Calculated properties

Formula	Symmetry	Theory	V/N [Å³ per atom]	measured
WAl4	Cm	OFR2	15.8	-
BaGa2Ge2O8	P21/c	DFT (PBE)	16.4	volume 15.61 Å³/atom (diffraction)
trigonal Ce2 O3	P-3m1, trigonal	RPBE	16.0	Ce2 O3 (P321): volume 15.80 Å³/atom (diffraction)
colquiriite-type LiSrAlF6	-	LAK	12.7	-
orthorhombic C1 Mo2	Pbcn, orthorhombic	r2SCAN0	12.1	-
Ti2GeC MAX phase	P63/mmc	SCAN	13.2	-
kesterite-type Cu2ZnGeS4	-	rev-vdW-DF2	18.8	-
Cs2AgBiCl6 double perovskite	Fm-3m, cubic	PBE0	32.4	volume 31.43 Å³/atom (293 K, diffraction)